r²SCAN predicts that CuHg₂InTe₄ (I-42m, no. 121) has a calculated band gap E_g of 0.0 eV.

r²SCAN+U gives Ba₂TiReO₆ (P2₁/m, no. 11) a calculated band gap E_g of 0.0 eV.

HSEsol gives RbInSnCl6 (Pna21) a calculated band gap E_g of 4.1 eV.

HSE06 gives CsCaBi (P-62m, no. 189) a calculated band gap E_g of 0.0 eV.

r²SCAN+rVV10 gives LaNiI (P-3m1, no. 164) a calculated band gap E_g of 0.2 eV.

r²SCAN gives Rh3Tl4Bi2 (I4/mcm) a calculated band gap E_g of 0.0 eV.

PBE predicts that CrOCl (Pmmn) has a calculated band gap E_g of 1.2 eV. Experiment gives CrOCl (Pmmn) a band gap of 2.8 eV (bulk).

r²SCAN+U predicts that MnFe₂O₄ (manganese ferrite) (I-42d, no. 122) has a calculated band gap E_g of 2.5 eV. Experimentally, MnFe2O4 (Fd-3m) has a band gap of 1.5 eV (nanostructure, 6 nm, diffuse reflectance).

HSE06 predicts that TlGa₂F₉ (P321, no. 150) has a calculated band gap E_g of 5.3 eV.

HSE06 gives Rb₂SbBrCl₄ (P1, no. 1) a calculated band gap E_g of 4.2 eV.

r²SCAN gives Eu₂CdN₂ (I4/mmm, no. 139) a calculated band gap E_g of 0.0 eV.

r²SCAN predicts that ScCu₂Ge₂ (I4/mmm, no. 139) has a calculated band gap E_g of 0.0 eV.

HSE06 gives CsAgCd₃Te₄ (C222, no. 21) a calculated band gap E_g of 1.9 eV.

HSE06 predicts that AcSbTe (Pnma, no. 62) has a calculated band gap E_g of 0.8 eV.

HSE06 predicts that Sc₃GaO₆ (Pna2₁, no. 33) has a calculated band gap E_g of 5.9 eV.

GW (G₀W₀@HSE06) gives Cs₂PtTe₂ (Immm, no. 71) (start: HSE06) a calculated band gap E_g of 2.3 eV.

HSE06 gives Cs2NiAs2 (Cmcm) a calculated band gap E_g of 1.6 eV.

HSE06 gives Na3LaSb2 (P-3m1) a calculated band gap E_g of 1.0 eV.

r²SCAN gives YbHfO₃ (Pnma, no. 62) a calculated band gap E_g of 0.8 eV.

r²SCAN+U predicts that Co2O(AsO4) (C2/c) has a calculated band gap E_g of 1.4 eV.

HSE06+D3 gives rock-salt europium sulfide (Fm-3m, no. 225) a calculated band gap E_g of 0.4 eV. Experimentally, it has a band gap of 1.6 eV (4f level to conduction band, approximate).

PBE gives KAlO₂ (potassium aluminate) (Pna2₁, no. 33) a calculated band gap E_g of 3.9 eV.

r²SCAN predicts that Na3IrH4 (I4/mmm) has a calculated band gap E_g of 1.1 eV.

r²SCANh gives LuTaO₄ (lutetium tantalate) (Pnna, no. 52) a calculated band gap E_g of 5.7 eV.

r²SCANh predicts that CdSeO3 (Pnma) has a calculated band gap E_g of 4.6 eV.

r²SCAN predicts that ReMnB (Pnma, no. 62) has a calculated band gap E_g of 0.0 eV.

HSE06 predicts that KCuZrSe₃ (Cmcm, no. 63) has a calculated band gap E_g of 1.0 eV. Measurements on it find a band gap of 0.9 eV (powder, diffuse reflectance).

r²SCAN predicts that zircon-type lutetium orthovanadate has a calculated band gap E_g of 3.3 eV. Measurements on it find a band gap of 3.87 eV (luminescence excitation spectra).

PBE gives EuSi₂O₅ (C2/c, no. 15) a calculated band gap E_g of 0.0 eV.

HSE06 predicts that CaAl2Si2-type BaMg₂As₂ has a calculated band gap E_g of 1.7 eV.

evGW0 predicts that PdSeS (P2₁, no. 4) has a calculated band gap E_g of 1.1 eV. Measurements on PdSeS (alloy, Pbca) find a band gap of 0.65 eV.

HSE06 gives Ag₅VS₄Br₂ (Amm2, no. 38) a calculated band gap E_g of 1.2 eV.